DFT results

Formula & Symmetry & System & Functional & Remark & Computed band gap [eV] & experiment \\
\hline
tetragonal lead titanium tin oxide (Pb$_{2}$TiSnO$_{6}$) & P4/mmm & - & PBE0 & - & 3.8 & - \\
trigonal ordered HfS$_{0.5}$Se$_{1.5}$ & P3m1 & biaxially strained by -2% in the (0001) plane & r²SCAN+rVV10 & - & 0.4 & unstrained HfS0.5Se1.5 (alloy, P-3m1): band gap 1.35 eV (300 K, optical absorption edge) \\
LiOH & P4/nmm & +2% biaxial strain in the (001) plane, other dimensions held & HSE06@PBE & - & 6.0 & - \\
zinc-blende boron phosphide & - & - & GW (G0W0@PBE) & - & 2.0 & band gap 2.0 eV (adamantine, 300 K) \\
Al$_{8}$Cu$_{2}$PtRu & C222 & biaxial ε$_{∥}$ = -0.75%, (001) plane & TPSS & - & 0.0 & - \\
Zn2SO & Cm & - & HSE06@PBE & - & 2.7 & ZnO0.5S0.5 (alloy): band gap 2.6 eV (film) \\
orthorhombic AlB$_{3}$N$_{3}$P & Pmm2 & - & PBE+D2 & - & 0.0 & - \\
TaWTi2Si4 & Pmm2 & +2% biaxial strain in the (100) plane & LAK & - & 0.0 & - \\
trigonal GaBAsSb & P3m1 & - & PBEsol & - & 0.0 & - \\
L12 TiZn3 & Pm-3m & +2% uniaxial strain along [110] & PBEsol & - & 0.0 & - \\
rhombohedral ordered Ga$_{0.5}$Al$_{0.5}$P$_{0.5}$Sb$_{0.5}$ & R3m & biaxially strained by -3% in the (10$\bar{1}$0) plane & HSE06 & doubtful: the step to a band edge, which was taken from another method's bands, may not hold here & 0.6 & - \\
cubic ordered Sn$_{0.75}$Si$_{0.25}$C & P$\bar{4}$3m & biaxially strained by +0.5% in the (001) plane & PBEsol & - & 1.6 & - \\
rhombohedral magnesium sulfide (MgS$_{2}$) & R$\bar{3}$m & strained +4.5% in shear between [0001] and [1$\bar{1}$00] & r²SCAN & - & 1.4 & - \\
trigonal hafnium vanadium nitride (Hf$_{2}$VN$_{3}$) & P$\bar{3}$m1 & biaxially strained by +2.4% in the (11$\bar{2}$0) plane & r²SCAN & - & 0.0 & - \\
orthorhombic Zr$_{3}$N$_{2}$O$_{3}$ & Cmc2$_{1}$ & - & HSE06@PBE & - & 4.3 & - \\
monoclinic palladium nickel zinc antimonide (PdNi$_{2}$ZnSb$_{4}$) & P2/m & biaxially strained by +1.5% in the (100) plane & PBE & - & 0.0 & - \\